r2SCAN predicts that a (331) slab of face-centered cubic Sm has a surface formation energy of 1.02 J m⁻².
HSEsol gives CsSmCdTe3 (Cmcm, no. 63) (remark: 4f levels left out) a computed band gap E_g of 2.08 eV.
r2SCAN with independent particles and HSE06's gap, at long wavelengths predicts that Bi4O7 (P-1, no. 2) has an independent-particle birefringence Δn in the long-wavelength limit of 0.101 and a long-wavelength refractive index (IPA) of 2.35.
HSE06 predicts that sulvanite-type Cu3TaS4 (P-43m, no. 215) has a computed band gap E_g of 2.93 eV. Measurements on it find a band gap of 2.75 eV (powder, optical measurement).
r2SCAN+rVV10 predicts that the (112) surface of Cu2BeGeTe4 (I-4) (remark: may be polar) has a surface formation energy of 0.56 J m⁻².
HSE06+D3 predicts that ErSCl (Pmmn, no. 59) has an average volume per atom of 24.9 Å³ per atom.
AMSET without the carriers' screening of phonons (r2SCAN's bands fitted to HSE06's, with spin-orbit coupling) predicts that Cd2TeSe (R3m) has an electron mobility at 600 K (AMSET) of 184 cm² V⁻¹ s⁻¹, a (S²σ)_max (n-type, T = 600 K, AMSET) of 4.0 μW/(cm K²), an AMSET thermopower at n = 10¹⁹ cm⁻³ and T = 600 K of -135 μV/K, a zT_max (n-type, 600 K, assumed κ_lat) of 0.20, an electron drift mobility along the second-best axis at T = 600 K from AMSET of 187 cm² V⁻¹ s⁻¹ and an electron POP scattering rate at 600 K (undoped crystal) of 74.7 per ps.
r2SCAN predicts that YTa2Al4 (I4/mmm, no. 139) has an average volume per atom of 18.3 Å³ per atom.
HSE06 predicts that MgHg2Cd2Te5 (I-4m2, no. 119) has a computed band gap E_g of 1.05 eV.
r2SCAN predicts that a (02-21) slab of Mn4Fe3Al (R-3m, no. 166) has a surface formation energy of 1.81 J m⁻².
r2SCAN predicts that La3InO6 (Cmc21) has an average volume per atom of 16.4 Å³ per atom.
r2SCAN predicts that CdHfN2 (P3m1) has an ε_∞ (r2SCAN) of 8.19.
r2SCAN predicts that a (041) slab of BaPtZn2 (Cmcm, no. 63) has a surface formation energy of 0.74 J m⁻².
Boltzmann equation in r2SCAN, with Ge's mass set to 47.9 predicts that Sr3Ge2O7 (I4/mmm) (temperature: 300, mass of: Ge, mass: 47.9) has a directionally averaged κ_L at 300 K from the r2SCAN phonon BTE with one element's mass altered of 8.22 W/m·K, a largest eigenvalue of κ_lat (r2SCAN, phonon BTE, T = 300 K, one element's mass altered) of 9.64 W/m·K, a κ_lat along the lowest-conductivity axis (T = 300 K, BTE, r²SCAN, mass of one atomic species changed) of 5.39 W/m·K, a lattice thermal conductivity anisotropy κ_max/κ_min at 300 K with one element's mass changed (BTE, r2SCAN) of 1.79, an isotopically pure average lattice thermal conductivity at 300 K (r2SCAN, BTE, one element's mass changed) of 8.26 W/m·K and a mean relative phonon linewidth at 300 K (BTE, r2SCAN, one element's mass changed) of 2.43 %.
BSE on r2SCAN gives RbHSeO4 (P212121) an O K-edge linear dichroism of 2.93 Mb and an E_CBM − E_peak for the first O K-edge XANES peak (BSE) of 3.7 eV.
r2SCAN predicts that a (001) slab of NbSiO4 (Pmmn, no. 59) has a surface formation energy of 1.80 J m⁻².